With HSE06@PBE, we obtain for lead zirconium oxide (space group Amm2, No. 38) (under uniaxial strain of -1.5% in the [010] direction) a theoretical Eg^dir of 3.925 eV.
With PBEsol, we obtain for LaVO₂S (space group P4/mmm, No. 123) (remark: doubtful) a net magnetic moment μ of 0.21 Bohr magnetons per atom.
Calculations on LuYAl2O6 (space group R32) (at 3 GPa) with HSE06@PBE yield a theoretical band-gap energy of 7.23 eV.
With PBE, we obtain for NdCrGe₃ (space group P6₃/mmc, No. 194) a ΔEf of -0.39 eV/atom.
With HSE06, we obtain for Sc5AlN6 (space group C2/m) a theoretical band-gap energy of 1.12 eV.
With PBEsol, we obtain for InGa₂Al₃P₆ (space group Pm, No. 6) (+1.5% biaxial strain parallel to (010)) a unit cell dimension a of 5.593 Å, a b of 3.872 Å, a unit-cell edge length c of 11.92 Å, a crystallographic density Dx of 3.351 g/cm3, a mean distance to the closest neighbouring atom of 2.391 Å and a shortest Ga–X distance (X in the first shell) of 2.376 Å.
Calculations on ordered SnS₁.₅Se₀.₅ (space group Ima2, No. 46) (-1% biaxial strain parallel to (001)) with SevenNet-0 (machine-learned potential) yield a total energy per atom referenced to zero strain of 0.993 meV atom⁻¹ and an avg. in-plane stress (+ = tension) of -0.639 GPa.
Calculations on HfZrNb2O8 (space group P-4m2) (+1% biaxial strain in the (001) plane) with PBE yield a volume of 11.2 A^3/atom.
Calculations on ordered Mg₀.₅Cd₀.₅S₀.₅Se₀.₅ (space group R3m, No. 160) with LDA yield a volume of 24.4 A^3/atom.
With PBE, we obtain for GeZr2O6 (space group I4/mmm) (on the lattice of NbZr2O6) (remark: doubtful) a DOS within ~0.2 eV of EF of 0.030 states/eV per atom.
Calculations on ordered CuIn₀.₅Al₀.₅Te₂ (space group I-4, No. 82) with LDA yield a me* of 0.07 m₀.
With PBE, we obtain for Tl₃TiF₆ (space group Fm-3m, No. 225) a volume of 20.2 A^3/atom.
With PBE, we obtain for silicon clathrate VIII (under uniaxial strain of +3.6% in the [001] direction) a low-frequency dielectric constant of 12.3. In experiments on unstrained Si (phase not stated), the static permittivity is 11.7 (11 K, at 1 MHz).
Calculations on a 2D sheet of ordered GaSe₀.₇₅S₀.₂₅ with r²SCAN (remark: doubtful) yield an ionization potential (IP) of 6.17 eV.
Calculations on ordered AlTe₀.₂₅Se₀.₅S₀.₂₅ (space group P3m1, No. 156) (+1.5% biaxial strain parallel to (0001)) with CHGNet 0.3.0+D3(BJ) (machine-learned potential) yield a total energy per atom referenced to zero strain of 2.788 meV atom⁻¹ and an avg. in-plane stress (+ = tension) of 1.133 GPa.
Calculations on Ti2Mo2CN3 (space group P3m1) (-1.5% uniaxial strain along [0001], other dimensions held) with rev-vdW-DF2 (remark: doubtful) yield a net magnetic moment μ of 0.11 Bohr magnetons per atom.
With PBE+D3+U, we obtain for SnZnO2 (space group P4mm) (at 1.5 GPa) a me* of 0.47 m₀.
Calculations on SnHgZnTe3 (space group Cm) with PBEsol yield a me* of 0.32 m₀.
With SCAN, we obtain for sederholmite (nickel(II) selenide) (pressurized to 5 GPa) a volume of 14.5 A^3/atom. When NiSe (P63/mmc) at ambient pressure is measured, the volume is 15.51 Å³/atom (diffraction).
Calculations on wurtzite CdS (space group P63mc) (+2% uniaxial strain along [11-20], other dimensions held) with PBEsol (remark: without LO-TO splitting) yield a highest optical phonon frequency at Γ of 288 cm-1. In the lab, CdS (F-43m) shows a highest zone-centre phonon of 246 cm⁻¹ (film, 4.1 nm, 100 K, in situ resonant Raman).
With SevenNet-0 (machine-learned potential), we obtain for Sc3AlO6 (space group R3) a single-crystal elastic constant C44 of 88.91 GPa, a νH of 0.298, a polycrystalline longitudinal elastic wave velocity vl of 8.724 km/s, a transverse wave speed cT in a polycrystalline solid of 4.679 km/s and a Debye temperature from elastic constants of 697.9 K.
With PBE, we obtain for GeSi3 (space group Cm) (+1% uniaxial strain along [001]) a me* of 0.25 m₀.
Calculations on spinel silicon nitride (+1.2% biaxial strain parallel to (001)) with PBEsol yield a volume of 8.4 A^3/atom. Experiment gives unstrained Si3N4 (P63/m) a volume of 10.39 Å³/atom (200 K, diffraction).
Calculations on cubic magnesium stannide (pressurized to 0.5 GPa) with LDA yield a DOS within ~0.2 eV of EF of 0.070 states/eV per atom.
With PBE+D2, we obtain for Al₃PAsSb (space group P3m1, No. 156) (pressurized to 2 GPa) a me* of 0.34 m₀.
With MS2, we obtain for ordered Ta₀.₅Nb₀.₅N (space group P4/mmm, No. 123) a theoretical band-gap energy of 0.00 eV.
With MACE-MPA-0 (machine-learned potential), we obtain for Li₄In₂GaSb (space group R-3m, No. 166) a ΔEf of -0.32 eV/atom.
Calculations on TiNbRu₄NiAl₃ (space group Amm2, No. 38) with PBE (remark: doubtful: it includes the strain energy of another functional's geometry) yield a ΔEf of -0.58 eV/atom.
With HSE03, we obtain for ordered Sc₀.₅In₀.₅N (space group R-3m, No. 166) a theoretical Eg^dir of 3.579 eV.
With AM05, we obtain for NbAl₅ (space group P6₃22, No. 182) (under uniaxial strain of +0.8% in the [0001] direction) a total energy per atom referenced to zero strain of 0.389 meV atom⁻¹ and a longitudinal stress in uniaxial tension (+) or compression (−) of 1.171 GPa.
With AM05, we obtain for ordered Cd₀.₅Hg₀.₅S (space group Cm, No. 8) (under uniaxial strain of +0.5% in the [100] direction) a mh* (harmonic average over directions) of 0.184 m₀, a total energy per atom referenced to zero strain of 0.092 meV atom⁻¹ and a longitudinal stress in uniaxial tension (+) or compression (−) of 0.230 GPa.
With PBEsol, we obtain for iron(II) chromite (space group Fd-3m, No. 227) (under uniaxial strain of -2% in the [110] direction) a volume of 10.0 A^3/atom. As measured, unstrained FeCr2O4 (Fd-3m) has a volume of 10.50 Å³/atom (diffraction).